Calculated properties

According to MACE-MPA-0 (machine-learned potential), Co<sub>3</sub>NiCu<sub>2</sub> [#8] (remark: without LO-TO splitting) has a highest zone-center phonon frequency of 271 cm-1.

According to LDA, a sheet of Sb2SeTe2 (+3.6% biaxial strain in its plane) (remark: without LO-TO splitting) has a highest zone-center phonon frequency of 172 cm-1.

According to LDA, wurtzite Si<sub>0.5</sub>Ge<sub>0.5</sub> [#186] (-2.25% uniaxial strain along [1-100], other dimensions held) (remark: without LO-TO splitting) has a highest zone-center phonon frequency of 424 cm-1. In the lab, Si0.5Ge0.5 (diamond-type random alloy, Fd-3m) shows a highest zone-centre phonon of 490 cm⁻¹ (film, 300 K, Raman scattering).

According to EAM (force field), dhcp copper (+1% uniaxial strain along [11-20]) (remark: without LO-TO splitting) has a highest zone-center phonon frequency of 259 cm-1.

At the rev-vdW-DF2 level, CoBr2 [P-3m1] (remark: without LO-TO splitting) shows a highest zone-center phonon frequency of 187 cm-1.

According to MACE-MPA-0 (machine-learned potential), ScAlGa<sub>2</sub>N<sub>4</sub> [#160] (remark: without LO-TO splitting) has a highest zone-center phonon frequency of 684 cm-1.

According to SevenNet-l3i5 (machine-learned potential), lanthanum orthoantimonate [#36] (remark: without LO-TO splitting) has a highest zone-center phonon frequency of 707 cm-1.

According to PBE, Li<sub>3</sub>Mg [#225] (remark: without LO-TO splitting) has a highest zone-center phonon frequency of 331 cm-1.

According to SevenNet-0 (machine-learned potential), VNiGe<sub>2</sub>Si<sub>2</sub> [#22] (remark: without LO-TO splitting) has a highest zone-center phonon frequency of 256 cm-1.

According to r²SCAN+rVV10, SnO [Pmn21] (-3% biaxial strain in the (010) plane) (remark: without LO-TO splitting) has a highest zone-center phonon frequency of 522 cm-1.

According to PBEsol, Sn<sub>2</sub>CGe [#115] (remark: without LO-TO splitting) has a highest zone-center phonon frequency of 473 cm-1.

According to PET-MAD-S 1.6+D3(BJ) (machine-learned potential), BiAsN<sub>2</sub>F<sub>2</sub> [#15] (remark: without LO-TO splitting) has a highest zone-center phonon frequency of 906 cm-1.